GaInSTe (Pm, #6) / MACE-MPA-0 (machine-learned potential) (remark: without LO-TO splitting) / top zone-centre optical mode: 307 cm⁻¹
Br2Ca2CuO2, freestanding sheet, +2.4% biaxial strain in its plane / r2SCAN (remark: without LO-TO splitting) / top zone-centre optical mode: 543 cm⁻¹
AuPdSn8 (C222, #21) / PBE (remark: without LO-TO splitting) / top zone-centre optical mode: 142 cm⁻¹
BiRuO3 (R3c) / PET-OMat-S (machine-learned potential) (remark: without LO-TO splitting) / top zone-centre optical mode: 527 cm⁻¹
Al3Ga3K2 (R3m, #160) / PET-MAD-S 1.6 (machine-learned potential) (remark: without LO-TO splitting) / top zone-centre optical mode: 266 cm⁻¹
BP, freestanding sheet / PBE (remark: without LO-TO splitting) / top zone-centre optical mode: 957 cm⁻¹
AuSn2 (Fm-3m, #225), on the lattice of AuGa2 / SevenNet-0 (machine-learned potential) (remark: without LO-TO splitting) / top zone-centre optical mode: 191 cm⁻¹
alpha-cristobalite SiO2 (P41212), +3.6% biaxial strain in the (001) plane / PBEsol (remark: without LO-TO splitting) / top zone-centre optical mode: 1200 cm⁻¹ [observed: unstrained SiO2 (P41212): highest zone-centre phonon 1196 cm⁻¹ (powder, infrared spectroscopy)]
BrCs (Fm-3m, #225), on the lattice of CsCl / LDA (remark: without LO-TO splitting) / top zone-centre optical mode: 115 cm⁻¹ [observed: unstrained BrCs (Pm-3m): highest zone-centre phonon 76.39 cm⁻¹ (measured phonon dispersion)]
BiGaPd4Y4 (P4/m, #83) / PET-OMAD-S (machine-learned potential) (remark: without LO-TO splitting) / top zone-centre optical mode: 190 cm⁻¹
rocksalt CTi, +1% uniaxial strain along [001] / PBEsol (remark: without LO-TO splitting) / top zone-centre optical mode: 544 cm⁻¹
Cd2HgSSe2 (I-4m2) / PBE (remark: without LO-TO splitting) / top zone-centre optical mode: 237 cm⁻¹